Calculated properties

Q: What does SevenNet-l3i5 (machine-learned potential) give for VAu3 in #221?
A: The lowest optical-branch frequency at the BZ center (negative for an imaginary mode) is 54.39 1/cm.

Q: What does PET-OMat-S (machine-learned potential) give for Pt2AgIn in P4/mmm?
A: The lowest optical-branch frequency at the BZ center (negative for an imaginary mode) is 82.43 1/cm.

Task: estimate the vdW-DF2 result for Li6AsO5I in F-43m (remark: without LO-TO splitting).
Answer: highest Γ-point phonon frequency 721 1/cm

Task: estimate the revPBE0 result for InGa5Sb6 in P3m1.
Answer: theoretical bandgap energy 1.03 eV

Task: estimate the r2SCAN result for Ir4NiSi2 in #166 (ε_biax = +4.5% in the (0001) plane, all other strains zero).
Answer: theoretical bandgap energy 0.00 eV

Task: estimate the r2SCAN result for BaSr2CaTe4 in P2/m (-0.5% biaxial strain in the (100) plane).
Answer: theoretical bandgap energy 2.01 eV

Q: What does AM05 give for Mg3Co2Cu in #65?
A: The formation energy per atom is 0.18 eV per atom.

Q: What does r2SCAN give for Sn2Si7C in #160 (under biaxial strain of -1.5% in the (0001) plane)?
A: The volume per atom is 20.1 Å³/atom.

Q: What does PBEsol give for MgCd4Te5 in #119?
A: The theoretical bandgap energy is 0.94 eV.

Task: estimate the PBEsol result for Zn2GeSiSbP3 in #1.
Answer: formation energy per atom -0.15 eV per atom

Task: estimate the HSE06 result for CaAg4P2 in #65 (at 2.5 GPa).
Answer: lowest optical-branch frequency at the BZ center (negative for an imaginary mode) 73.61 1/cm

Q: What does PBEsol give for MnPd2PtO6 in #65?
A: The D(E) averaged from about 0.2 eV below to about 0.2 eV above E_F is 0.402 states/eV per atom, the spin polarization near the Fermi level is -39.77 % and the largest local magnetic moment (spin contribution) is 3.413 μB.

Task: estimate the PBEsol result for Hf5Pd in #123.
Answer: formation energy per atom -0.22 eV per atom

Q: What does PBEsol give for Sn3AsO4F3 in #146 (remark: without LO-TO splitting)?
A: The highest Γ-point phonon frequency is 809 1/cm.

Q: What does PBEsol+D3 give for AuAlS2 in #15 (under biaxial strain of +1.5% in the (001) plane)?
A: The volume per atom is 18.5 Å³/atom.

Task: estimate the HSE06+BSE result for CsMgH3 in #166.
Answer: n_BSE(589 nm) 2.112

Task: estimate the r2SCAN result for MgHgZn2S4 in R3m (+2.4% biaxial strain in the (0001) plane, other dimensions held).
Answer: theoretical lowest direct bandgap 1.279 eV

Q: What does r2SCAN give for Cs2MoOI5 in #107 (remark: not the ground state)?
A: The volume per atom is 43.1 Å³/atom.

Q: What does PBEsol give for yuanjiangite (AuSn) (+1% strain applied along the [11-20] axis) (remark: doubtful: the k-mesh, or the interpolation on it, may be too coarse)?
A: The energy relative to the unstrained structure is 0.086 meV per atom and the uniaxial stress σ (positive in tension) is 0.263 GPa.

Task: estimate the WC result for In3GaAs4 in P-4m2.
Answer: theoretical bandgap energy 0.00 eV
When In0.75Ga0.25As (alloy, F-43m) is measured, the band gap is 0.57 eV (12 K, band-to-band photoluminescence peak).

Q: What does PBEsol give for CaYPd4Al2 in #187?
A: The D(E) averaged from about 0.2 eV below to about 0.2 eV above E_F is 0.501 states/eV per atom, the Hill shear modulus is 36.08 GPa, the Hill Young's modulus E_H is 94.94 GPa, the elastic constant C11 is 158.2 GPa, the elastic constant C12 is 87.34 GPa and the elastic constant C13 is 53.57 GPa.

Task: estimate the r²SCAN+D3(BJ) result for Be2Si2As3P in #5 (remark: doubtful: it includes the strain energy of another functional's geometry).
Answer: mixing energy relative to BeSiP2 and BeSiAs2 in the I-42d structure 3.657 meV per atom

Task: estimate the HSE06 result for SrAuCuGe2 in #119 (under biaxial strain of +2.25% in the (001) plane).
Answer: theoretical bandgap energy 0.00 eV

Q: What does rev-vdW-DF2 give for 1T-HfS2 in P-3m1 (+1.5% uniaxial strain along [11-20], other dimensions held)?
A: The energy relative to the unstrained structure is 2.061 meV per atom and the uniaxial stress σ (positive in tension) is 2.049 GPa.